First-principles data

Calculations on ZrTiS4 in P2/m with rVV10 (remark: without LO-TO splitting) yield an ω<sub>max</sub>(Γ) of 332 cm⁻¹.
Calculations on Ag2 Hg1 O1 Si1 Te3 in Cm with r2SCAN yield a harmonic average of the effective mass of holes over crystal directions of 0.396 m0.
Calculations on Al1 P1 S2 Te2 in P1 with PET-OMAD-S (machine-learned potential) yield a V/N of 27 Å³/atom.
With MS2, we obtain for chalcopyrite In<sub>0.5</sub>Ga<sub>0.5</sub>P a calculated energy band gap of 1.6 eV. In the lab, In0.5Ga0.5P (alloy, F-43m) shows a band gap of 1.9 eV (298 K, direct, random alloy (disordered Ga/In)).
With PET-OMAD-S (machine-learned potential), we obtain for N1 V1 in I4<sub>1</sub>md a minimum optical phonon frequency ω<sub>min</sub> at the Γ point (imaginary modes negative) of 290.0 cm⁻¹.
With r2SCAN+D3(BJ)-ATM, we obtain for Ti3 W1 Zn2 in P4/mmm a N(E) within ~0.4 eV of E<sub>F</sub> of 0.816 states/eV per atom.
Calculations on Cd1 Mg2 Se2 Te4 Zn3 in C2 with LDA yield a calculated lowest direct band-gap energy E<sub>dir</sub> of 0.926 eV.
With r2SCAN, we obtain for Ga2 Se5 in I4/m (remark: without LO-TO splitting) an ω<sub>max</sub>(Γ) of 293 cm⁻¹.
With HSE06, we obtain for Mg1 Sn1 Zr6 in P-6m2 (remark: doubtful: it includes the strain energy of another functional's geometry) a formation energy per atom of -0.2 eV per atom.
With PBEsol, we obtain for Cs1 P1 Sr1 in P4/nmm a m<sub>e</sub>* of 0.25 m0.
With r2SCAN, we obtain for Ca2Cu2AsSb in P-6m2 (+2.4% biaxial strain in the (10-10) plane) (remark: doubtful) a minimum optical phonon frequency ω<sub>min</sub> at the Γ point (imaginary modes negative) of 64.84 cm⁻¹.
With r2SCAN, we obtain for Bi1 Ca1 Mg2 N1 in P4/mmm a R at 589 nm of 35.53 %, an index of refraction n for 589 nm light of 3.725, an extinction coefficient k at 589 nm of 0.886, an index of refraction n for 193 nm light of 1.324 and an extinction coefficient k at 193 nm of 1.896.
Calculations on Au3 Cu1 in Pm-3m with MS0 yield a N(E) within ~0.4 eV of E<sub>F</sub> of 0.262 states/eV per atom.
Calculations on S in Cmcm (at 6 GPa) with LDA (remark: without LO-TO splitting) yield an ω<sub>max</sub>(Γ) of 698 cm⁻¹. Experimentally, S (Fddd) at ambient pressure has a highest zone-centre phonon of 476.8 cm⁻¹ (vibrational spectroscopy below 20 K).
With MACE-MPA-0 (machine-learned potential), we obtain for In1 Ir2 Pb1 in P4/mmm (using the Ir<sub>2</sub>InGa cell parameters) (remark: without LO-TO splitting) an ω<sub>max</sub>(Γ) of 236 cm⁻¹.
With LDA, we obtain for Cd1 S3 Zn2 in P6<sub>3</sub>mc a V/N of 20 Å³/atom.
With r2SCAN, we obtain for ordered Sr<sub>0.5</sub>Ca<sub>0.5</sub>O<sub>2</sub> in P2/c a V/N of 14 Å³/atom.
Calculations on As1 Au1 K1 Rb1 in Ama2 with TASK yield a harmonic average of the effective mass of holes over crystal directions of 2.261 m0.
With r2SCAN, we obtain for Au1 Cu1 In1 Zr1 in F-43m a formation energy per atom of -0.4 eV per atom.
Calculations on Ga1 Sb1 Sn1 Te4 in R3m with HSE06 yield a N(E) within ~0.2 eV of E<sub>F</sub> of 0.255 states/eV per atom.
Calculations on As1 Au1 Ba1 Sr1 in F-43m with HSE06 yield a compression modulus of 40 GPa.
With AM05, we obtain for Co1 Cu2 Sn2 in P-6m2 a N(E) within ~0.2 eV of E<sub>F</sub> of 0.374 states/eV per atom.
With WC, we obtain for P4 Pd2 Sr1 in I4/mmm a calculated energy band gap of 0.0 eV.
With PBEsol, we obtain for famatinite-type Cu<sub>3</sub>AsSe<sub>4</sub> (shear strain of +3% between the [110] and [001] directions) a calculated energy band gap of 0.0 eV. As measured, unstrained Cu3AsSe4 (I-42m) has a band gap of 0.88 eV (298 K).